{"formula": "In3ClBr2", "sg": "P-6m2", "xc": "PET-OMat-S (machine-learned potential)", "wavenumber of the lowest-lying optical phonon at the Brillouin zone centre (negative if imaginary) [1/cm]": 19.15}
{"formula": "NbCd3", "sg": "Pm-3m", "xc": "PBEsol", "formation energy [eV per atom]": 0.11}
{"formula": "AlGaMnS4", "case": "2D sheet, +4.5% in-plane uniaxial strain perpendicular to the shortest lattice vector, other dimensions fixed", "xc": "PBE", "magnetization M [μB/atom]": 0.65}
{"formula": "half-Heusler FeTaSb", "case": "-1% isotropic strain within the (001) plane", "xc": "WC", "calculated energy band gap [eV]": 0.81, "experiment": "unstrained FeTaSb (F-43m): band gap 0.53 eV (room-temperature FTIR reflectance)"}
{"formula": "In2S", "sg": "Pn-3m", "xc": "PBE+D3", "remark": "doubtful: it includes the strain energy of another functional's geometry", "formation energy [eV per atom]": 0.33}
{"formula": "zinc-blende GaN", "sg": "F-43m", "case": "+2.4% biaxial strain in the (110) plane", "xc": "PET-OMat-S (machine-learned potential)", "remark": "without LO-TO splitting", "highest Γ-point phonon frequency [1/cm]": 497, "experiment": "unstrained GaN (F-43m): highest zone-centre phonon 552 cm⁻¹"}
{"formula": "CuAgLi", "sg": "Imma", "xc": "SevenNet-0 (machine-learned potential)", "wavenumber of the lowest-lying optical phonon at the Brillouin zone centre (negative if imaginary) [1/cm]": -26.22}
{"formula": "Sn3As4", "sg": "P63/m", "xc": "PBEsol", "volume [Å³/atom]": 32.6}
{"formula": "MgZn5O6", "sg": "C222", "case": "+1.5% uniaxial strain along [001]", "xc": "PBEsol", "longest center-to-vertex distance in the Mg coordination polyhedron [Å]": 1.968, "average strain perpendicular to the loading direction [%]": -0.648}
{"formula": "K3ClBr2", "sg": "P-6m2", "xc": "PBEsol", "mass per unit volume [g/cm3]": 2.571, "mean nearest-neighbor separation [Å]": 3.216, "unit-cell edge length a [Å]": 4.429, "lattice constant c [Å]": 11.88, "⟨d⟩ from the K site to its 6 NNs [Å]": 3.235}
{"formula": "Co2RuSi6", "sg": "P-3m1", "xc": "SevenNet-l3i5 (machine-learned potential)", "elastic stiffness c44 [GPa]": 51.22, "ν_H": 0.435, "polycrystalline P-wave velocity [km s⁻¹]": 6.069, "transverse acoustic velocity v_T in polycrystalline form [km s⁻¹]": 2.062, "Debye temperature from elastic constants [K]": 293.6}
{"formula": "TaLiO3", "sg": "C2/c", "case": "-2% isotropic strain within the (100) plane", "xc": "PBE0@PBE", "calculated energy band gap [eV]": 6.71, "experiment": "unstrained TaLiO3 (R3c): band gap 4.8 eV (powder, UV-vis diffuse reflectance)"}
{"formula": "V2Ba2O7", "sg": "Cmcm", "xc": "PBE+U", "unit-cell edge length a [Å]": 3.874, "b-axis lattice constant [Å]": 26.41, "lattice constant c [Å]": 5.819}
{"formula": "TaSiC2", "sg": "P3m1", "case": "+1.5% biaxial strain in the (0001) plane", "xc": "PBE", "electronic DOS in a window of about ±0.2 eV centered on the Fermi energy [states/eV per atom]": 0.487, "average v_F [10⁵ m/s]": 3.346, "E_strain [meV/atom]": 6.294, "⟨σ_∥⟩ (tension positive) [GPa]": 5.819}
{"formula": "grattarolaite (Fe3PO7)", "sg": "R3m", "case": "+1.2% biaxial strain in the (0001) plane", "xc": "PET-OMat-S (machine-learned potential)", "remark": "not the ground state", "volume [Å³/atom]": 12.3, "experiment": "unstrained Fe3PO7 (R3m): volume 11.54 Å³/atom (diffraction)"}
{"formula": "antiperovskite SnCa3O", "xc": "PBE", "volume [Å³/atom]": 22.8, "experiment": "volume 22.59 Å³/atom (diffraction)"}
{"formula": "MoWS4", "case": "2D sheet, +0.8% uniaxial strain along the shortest lattice vector", "xc": "GFN1-xTB (tight binding)", "remark": "without LO-TO splitting", "highest Γ-point phonon frequency [1/cm]": 431}
{"formula": "Ni2Pt3Fe", "sg": "P2/m", "case": "-0.8% isotropic strain within the (001) plane", "xc": "PET-OMat-S (machine-learned potential)", "E_strain [meV/atom]": 2.401, "⟨σ_∥⟩ (tension positive) [GPa]": -3.653}
{"formula": "SnGeSi", "sg": "P-3m1", "case": "-1.5% axial strain in the [11-20] direction", "xc": "GFN1-xTB (tight binding)", "E_strain [meV/atom]": 1.411, "uniaxial stress (+ tensile, − compressive) [GPa]": -1.118}
{"formula": "Zr4S5SeTe2", "sg": "P3m1", "case": "under 2 GPa", "xc": "LDA", "electronic DOS in a window of about ±0.4 eV centered on the Fermi energy [states/eV per atom]": 0.507}
{"formula": "ZnMgO2", "sg": "P3m1", "xc": "HSE06@PBE", "calculated energy band gap [eV]": 3.70, "experiment": "ZnMgO2 (alloy, P63mc): band gap 4.5 eV (film)"}
{"formula": "VBiNa2O6", "sg": "R3", "xc": "MACE-MPA-0 (machine-learned potential)", "elastic stiffness c44 [GPa]": 25.31, "ν_H": 0.344, "polycrystalline P-wave velocity [km s⁻¹]": 4.785, "transverse acoustic velocity v_T in polycrystalline form [km s⁻¹]": 2.331, "Debye temperature from elastic constants [K]": 336.3}
{"formula": "Rh", "xc": "SCAN", "elastic stiffness c44 [GPa]": 206.0, "ν_H": 0.255, "polycrystalline P-wave velocity [km s⁻¹]": 6.447, "transverse acoustic velocity v_T in polycrystalline form [km s⁻¹]": 3.698, "Debye temperature from elastic constants [K]": 513.9, "experiment": "C44 184.1 GPa (single crystal, 300 K), Poisson's ratio 0.26 (fcc, 298 K, annealed), longitudinal speed of sound 6 km/s, transverse speed of sound 3470 m/s, Debye temperature 512 K (compiled low-temperature limit)"}
{"formula": "W2MoO9", "sg": "Cmmm", "xc": "LDA+U", "remark": "doubtful", "harmonic average of the effective mass of holes over crystal directions [mₑ]": 1.722}